Simulation summary

Measurements on InS (Pnnm) find a volume of 23.29 Å³/atom (diffraction). Within DFT-PBEsol, orthorhombic indium monosulfide [Pnnm, No. 58] is found to have a volume of 23.1 Å³ per atom.